SrC6 (P63/mmc): theory against experiment

Band gap. Experiment gives 0 eV (a metal, no gap). Calculations give 0.00 eV with r2SCAN and 0.00 eV with r²SCAN+rVV10.

Debye temperature. In the lab it is 414 K (calorimetric, T^3 term of normal-state low-temperature heat capacity). Calculations give 793 K with r2SCAN.